Simulation summary

- hexagonal Au3Pd (P63/mmc): DFT (PBEsol) formation energy per atom -0.07 eV/atom; vs lab value: Au3Pd (alloy, Fm-3m): formation enthalpy -0.082 eV/atom (298 K, direct reaction calorimetry)
- tetragonal ScGeSe (P4/nmm): PET-OMat-S (machine-learned potential) formation energy per atom -1.06 eV/atom
- tetragonal Ni2PdFeMn2 (P4mm): r²SCAN+rVV10 (remark: doubtful: it includes the strain energy of another functional's geometry) formation energy per atom -0.23 eV/atom
- Mg2NiGa3 (Cmcm): DFT (PBEsol) formation energy per atom -0.27 eV/atom
- trigonal InBSb2 (P3m1): BEEF-vdW formation energy per atom 0.46 eV/atom
- monoclinic ordered HfSe0.5Te1.5 (Pm): DFT (LDA) (remark: doubtful: it includes the strain energy of another functional's geometry) formation energy per atom -0.92 eV/atom
- tetragonal Cu4Lu3YC4 (I-42m): r²SCAN+SOC formation energy per atom -0.32 eV/atom
- MnZn4Ga8 (Immm): DFT (PBEsol) formation energy per atom 0.00 eV/atom
- KMg2Cd2As3 (R-3m): DFT (LDA) (remark: doubtful: it includes the strain energy of another functional's geometry) formation energy per atom -0.45 eV/atom
- monoclinic AgCr2S4 (C2/m): DFT (LDA) (remark: doubtful: it includes the strain energy of another functional's geometry) formation energy per atom -0.61 eV/atom
- InGaSSe (P2/m): DFT (PBEsol) formation energy per atom -0.50 eV/atom
- tetragonal Ir2BaBAs (I4mm): DFT (PBEsol) formation energy per atom -0.57 eV/atom
- tetragonal PtRu (P4/mmm): hybrid DFT (HSE06) (remark: doubtful: it includes the strain energy of another functional's geometry) formation energy per atom 0.10 eV/atom
- tetragonal RuTi2Si2 (P4/mbm): DFT (r2SCAN) formation energy per atom -0.84 eV/atom
- monoclinic Ni2TaS3 (P21/m), two-dimensional crystal, 1 layer: PET-OMat-S (machine-learned potential) (remark: doubtful: it includes the strain energy of another functional's geometry) formation energy per atom -0.65 eV/atom
- hexagonal Cu4Ti3Ge2 (P-62m): DFT (r2SCAN) formation energy per atom -0.39 eV/atom
- tetragonal SnPd2BaSb (P4/nmm): PET-MAD-S 1.6 (machine-learned potential) formation energy per atom -0.84 eV/atom
- La2Co3Ir (R-3m): rMS-RPBEl (remark: doubtful: it includes the strain energy of another functional's geometry) formation energy per atom -0.16 eV/atom
- tetragonal NbCs2SeCl5 (I4mm): DFT (LDA) (remark: doubtful: it includes the strain energy of another functional's geometry) formation energy per atom -1.71 eV/atom
- hexagonal CoTa (P63/mmc): hybrid DFT (HSE06) (remark: doubtful: it includes the strain energy of another functional's geometry) formation energy per atom 0.12 eV/atom
- monoclinic Zn2Ag3CuSi2S8 (C2): AM05 (remark: doubtful: it includes the strain energy of another functional's geometry) formation energy per atom -0.46 eV/atom
- Hf2Ni2AlAs (I-42d): DFT (r2SCAN) formation energy per atom -0.77 eV/atom
- HfNbTi2O8 (Cmmm): DFT (PBEsol) formation energy per atom -3.06 eV/atom
- rhombohedral Au3Ba2 (R-3m): PET-OMAD-S (machine-learned potential) formation energy per atom -0.62 eV/atom
- trigonal La3N2S (P-3m1): DFT (r2SCAN) formation energy per atom -1.86 eV/atom
- monoclinic PtBa4P (C2/c): DFT (r2SCAN) formation energy per atom -0.81 eV/atom
- Ni7Cu5 (Pmm2): MACE-MPA-0 (machine-learned potential) formation energy per atom 0.01 eV/atom
- monoclinic Cu6Ag6RuCo3 (Pm): DFT (PBEsol) formation energy per atom 0.27 eV/atom
- monoclinic NiCuV2 (C2/m): DFT (r2SCAN) formation energy per atom 0.00 eV/atom
- trigonal ordered Sn1.5Si5.5C (P3m1): revTPSS (remark: doubtful: it includes the strain energy of another functional's geometry) formation energy per atom 0.33 eV/atom
- trigonal Ta2CSeTe (P3m1): PET-OMAD-S (machine-learned potential) (remark: doubtful: it includes the strain energy of another functional's geometry) formation energy per atom -0.68 eV/atom
- HfTi2Ir2PdZnIn2 (Amm2): WC (remark: doubtful: it includes the strain energy of another functional's geometry) formation energy per atom -0.58 eV/atom